Within DFT-r2SCAN, body-centered cubic Ag is found to have an average electron speed at the Fermi level of 14.44 10⁵ m/s, a directionally averaged bare plasma frequency of 9.382 eV, a ⟨ρλ⟩ (orientational average) of 8.345 10⁻¹⁶ Ω m² and an energy relative to the face-centred cubic (fcc) structure of 33.73 meV/atom. Measurements on Ag (Fm-3m) find a plasma energy of 9 eV.
hcp Lu (under 4 GPa pressure) was studied in DFT-r2SCAN (remark: doubtful), where its average electron speed at the Fermi level equals 3.343 10⁵ m/s.
Within PBE+SOC, L12 YPt3 (Pm-3m) (remark: doubtful) is found to have an average electron speed at the Fermi level of 3.832 10⁵ m/s.
IrSn$_{2}$ (Fm$\bar{3}$m) was studied in SCAN (remark: doubtful), where its average electron speed at the Fermi level equals 8.324 10⁵ m/s.
L12 PdCu$_{3}$ (Pm$\bar{3}$m) (biaxially strained by +1.6% in the (001) plane) was studied in optB86b-vdW (remark: doubtful), where its average electron speed at the Fermi level equals 7.003 10⁵ m/s.
Within DFT-PBEsol, cubic ReO$_{3}$ (biaxially strained by +2.4% in the (001) plane, cell otherwise fixed) is found to have an average electron speed at the Fermi level of 8.339 10⁵ m/s, a directionally averaged bare plasma frequency of 5.571 eV, a Drude ħω_p (ab-plane component) of 5.523 eV, a free-carrier plasma energy in the c direction of 5.668 eV, a ⟨ρλ⟩ (orientational average) of 13.46 10⁻¹⁶ Ω m² and a product of resistivity and electron mean free path in the ab plane of 13.47 10⁻¹⁶ Ω m². As measured, ReO3 (Pm-3m) has a plasma energy of 5.5 eV (by Drude analysis of optical data, on a bulk sample). As measured, unstrained ReO3 (Pm-3m) has a plasma energy of 5.5 eV.
Within DFT-PBEsol, CsCl-type PdMg (Pm-3m) (remark: doubtful) is found to have an average electron speed at the Fermi level of 6.438 10⁵ m/s.
Within DFT-PBE, AuCu3-type LaPd$_{3}$ (biaxially strained by -3.6% in the (001) plane, cell otherwise fixed) is found to have an average electron speed at the Fermi level of 7.458 10⁵ m/s.
Within DFT-r2SCAN, PdAg (P4/mmm) (keeping the PdZn lattice) is found to have an average electron speed at the Fermi level of 6.278 10⁵ m/s.
TiAl$_{3}$ (P4/mmm) (keeping the CoAl$_{3}$ lattice) was studied in DFT-PBEsol (remark: doubtful), where its average electron speed at the Fermi level equals 3.684 10⁵ m/s.
B2 IrAl (Pm-3m) was studied in DFT-r2SCAN, where its average electron speed at the Fermi level equals 5.069 10⁵ m/s, its directionally averaged bare plasma frequency equals 4.330 eV and its ⟨ρλ⟩ (orientational average) equals 24.38 10⁻¹⁶ Ω m².
Within DFT-PBEsol, L12-ordered Pt$_{3}$Cu is found to have an average electron speed at the Fermi level of 4.047 10⁵ m/s, a directionally averaged bare plasma frequency of 6.551 eV and a ⟨ρλ⟩ (orientational average) of 6.755 10⁻¹⁶ Ω m².
L12 Pd$_{3}$Ti was studied in DFT-PBEsol, where its average electron speed at the Fermi level equals 2.515 10⁵ m/s, its shear modulus (VRH average) equals 102.3 GPa, its Young's modulus E in the Hill approximation equals 263.9 GPa, its stiffness matrix element C11 equals 307.3 GPa, its stiffness matrix element C12 equals 159.2 GPa and its stiffness matrix element C44 equals 127.1 GPa.
Within LDA (VWN), NiCu$_{2}$Ag (P4/mmm) (remark: doubtful) is found to have an average electron speed at the Fermi level of 5.007 10⁵ m/s.
Within DFT-PBE, L12 ScAl$_{3}$ (remark: doubtful) is found to have an average electron speed at the Fermi level of 6.986 10⁵ m/s.
Within DFT-r2SCAN, KSn (Cmcm) (remark: doubtful) is found to have an average electron speed at the Fermi level of 4.434 10⁵ m/s.
rock-salt ZnSe was studied in DFT-r2SCAN, where its average electron speed at the Fermi level equals 4.548 10⁵ m/s and its ΔE relative to the ZB phase equals 321.7 meV/atom.
L12 ScGa$_{3}$ (Pm$\bar{3}$m) (biaxially strained by -2.25% in the (111) plane, cell otherwise fixed) was studied in DFT-r2SCAN (remark: doubtful), where its average electron speed at the Fermi level equals 6.325 10⁵ m/s.
Within AM05, hexagonal close-packed Y (remark: doubtful) is found to have an average electron speed at the Fermi level of 2.647 10⁵ m/s.
Within DFT-PBE, alpha-Mg (biaxially strained by +1.5% in the (10$\bar{1}$0) plane) (remark: doubtful) is found to have an average electron speed at the Fermi level of 9.642 10⁵ m/s and an energy relative to the unstrained structure of 0.648 meV/atom.
AgSn3 (P-3m1) (on the lattice of AgIn3) was studied in PBE+D3(BJ) (remark: doubtful), where its average electron speed at the Fermi level equals 9.171 10⁵ m/s.
B2 CoAl (Pm-3m) was studied in BLYP (remark: doubtful), where its average electron speed at the Fermi level equals 2.759 10⁵ m/s.
MoRu$_{2}$Al (Fm$\bar{3}$m) was studied in DFT-PBEsol, where its average electron speed at the Fermi level equals 2.312 10⁵ m/s, its shear modulus (VRH average) equals 96.37 GPa, its Young's modulus E in the Hill approximation equals 258.0 GPa, its stiffness matrix element C11 equals 359.1 GPa, its stiffness matrix element C12 equals 219.5 GPa and its stiffness matrix element C44 equals 119.6 GPa.
Ti (P6/mmm) (at 12 GPa) was studied in DFT (LDA), where its average electron speed at the Fermi level equals 2.706 10⁵ m/s.
alpha-Zr (P6$_{3}$/mmc) (+2.4% uniaxial strain parallel to [11$\bar{2}$0]) was studied in DFT-PBE (remark: doubtful), where its average electron speed at the Fermi level equals 2.927 10⁵ m/s.
hcp Zn (P6$_{3}$/mmc) was studied in DFT-PBEsol, where its average electron speed at the Fermi level equals 13.59 10⁵ m/s, its directionally averaged bare plasma frequency equals 9.098 eV, its Drude ħω_p (ab-plane component) equals 8.084 eV, its free-carrier plasma energy in the c direction equals 10.84 eV, its ⟨ρλ⟩ (orientational average) equals 9.446 10⁻¹⁶ Ω m² and its product of resistivity and electron mean free path in the ab plane equals 11.43 10⁻¹⁶ Ω m². In experiments on it, the plasma energy is 10 eV.
Within DFT-PBEsol, hcp Cd is found to have an average electron speed at the Fermi level of 13.39 10⁵ m/s.
Within DFT-PBEsol, L12 LaSn$_{3}$ (Pm$\bar{3}$m) (keeping the LaPb$_{3}$ lattice) (remark: doubtful) is found to have an average electron speed at the Fermi level of 5.679 10⁵ m/s.
B2 PdCu (Pm-3m) (+3% biaxial strain in the (110) plane, other dimensions held) was studied in DFT-r2SCAN, where its average electron speed at the Fermi level equals 4.322 10⁵ m/s, its directionally averaged bare plasma frequency equals 5.706 eV, its ⟨ρλ⟩ (orientational average) equals 10.83 10⁻¹⁶ Ω m², its energy relative to the unstrained structure equals 26.09 meV/atom and its half-trace of the in-plane stress tensor (compression negative) equals 9.720 GPa.
Within revPBE, AuCu3-type YSn$_{3}$ (Pm$\bar{3}$m) is found to have an average electron speed at the Fermi level of 6.948 10⁵ m/s.
Within DFT (LDA), NbTaMo$_{2}$ (Cmmm) (remark: doubtful) is found to have an average electron speed at the Fermi level of 6.296 10⁵ m/s.
Within DFT-PBEsol, L12 YIn$_{3}$ (keeping the YSn$_{3}$ lattice) is found to have an average electron speed at the Fermi level of 6.651 10⁵ m/s, a shear modulus (VRH average) of 24.22 GPa, a Young's modulus E in the Hill approximation of 62.35 GPa, a stiffness matrix element C11 of 79.96 GPa, a stiffness matrix element C12 of 33.33 GPa and a stiffness matrix element C44 of 24.84 GPa.